{"compound": "Ga5PAsSb3", "space_group": "R3m", "system": "-1.6% biaxial strain in the (10-10) plane", "method": "r²SCAN0+SOC", "computed band-gap energy [eV]": 0.71}
{"compound": "α-titanium", "system": "(10-10) biaxial strain, ε = +1.5%", "method": "HSE03", "computed band-gap energy [eV]": 0.00, "measured": "unstrained Ti (P63/mmc): band gap 0 eV (a metal, no gap)"}
{"compound": "w-boron nitride", "system": "uniaxial strain ε = -1.5% along [11-20]", "method": "PBEsol", "computed band-gap energy [eV]": 4.81, "measured": "unstrained BN (hexagonal, P63/mmc): band gap 6.4 eV (approximate)"}
{"compound": "Sc3Ru2Al", "space_group": "P4/mmm", "method": "HSE06", "computed band-gap energy [eV]": 0.00}
{"compound": "LT-PtTiGe", "system": "(110) biaxial strain, ε = +1.5%", "method": "mBEEF", "computed band-gap energy [eV]": 0.95}
{"compound": "Sc2LaAl9", "space_group": "R-3m", "method": "HSE06", "computed band-gap energy [eV]": 0.00}
{"compound": "GeSiC2", "space_group": "P-6m2", "system": "at 3 GPa", "method": "PBEsol+D3", "computed band-gap energy [eV]": 0.86}
{"compound": "PbGe2Te3", "space_group": "Cm", "method": "DD-r²SCANH", "computed band-gap energy [eV]": 0.88}
{"compound": "ZnHg2Cd2S5", "space_group": "Cm", "method": "revPBE0", "computed band-gap energy [eV]": 2.15}
{"compound": "Ti2V3Fe", "space_group": "R-3m", "method": "PBEsol", "computed band-gap energy [eV]": 0.00}
{"compound": "CuLi4Si", "space_group": "P4/mmm", "method": "HSE06", "computed band-gap energy [eV]": 0.00}
{"compound": "chalcopyrite ZnGeP2", "space_group": "I-42d", "method": "evGW0@r²SCAN", "computed band-gap energy [eV]": 1.98, "measured": "band gap 2.2 eV (chalcopyrite, 298 K)"}
{"compound": "Zn2HgCdTe4", "space_group": "R3m", "method": "HSE06", "computed band-gap energy [eV]": 1.06}
{"compound": "beta-lead(II) oxide", "space_group": "Pbcm", "method": "HSE06", "computed band-gap energy [eV]": 2.95, "measured": "band gap 2.7 eV (orthorhombic, indirect)"}
{"compound": "Li2CdSiSe4", "space_group": "I-4", "system": "-2.4% uniaxial strain along [100]", "method": "PBEsol", "computed band-gap energy [eV]": 2.39}
{"compound": "NaSc2BiO6", "space_group": "R3", "system": "at 8 GPa", "method": "vdW-DF2", "computed band-gap energy [eV]": 1.39}